First-principles data

According to r2SCAN meta-GGA, Al4Sb3As (P-43m) has a calculated largest spacing between adjacent energy levels near the Fermi level of 1.141 eV and a calculated E$_{gap}$ (HOMO-LUMO) of 1.141 eV. According to r²SCAN+rVV10, chromium on the molybdenum site in ordered W$_{0.5}$Mo$_{0.5}$SSe (No. 187) (1 out of 4) (remark: doubtful) has a calculated largest spacing between adjacent energy levels near the Fermi level of 0.332 eV and a calculated E$_{gap}$ (HOMO-LUMO) of 0.332 eV. Measurements on W0.5Mo0.5SSe (alloy, P63/mmc) find an optical gap of 1.74 eV (nanostructure, UV-Vis absorbance). At the HSE06 hybrid DFT level, antimony on the selenium site in a sheet of ordered AlSe$_{0.5}$S$_{0.5}$ (1 out of 9) shows a calculated largest spacing between adjacent energy levels near the Fermi level of 1.171 eV, a calculated E$_{gap}$ (HOMO-LUMO) of 0.256 eV and a maximum atom-resolved spin moment of 0.280 μB. At the rVV10 level, a neutral vacant selenium site in ordered W$_{0.5}$Mo$_{0.5}$SeTe (No. 187) (24 atoms/cell) shows a calculated largest spacing between adjacent energy levels near the Fermi level of 0.269 eV and a calculated E$_{gap}$ (HOMO-LUMO) of 0.269 eV.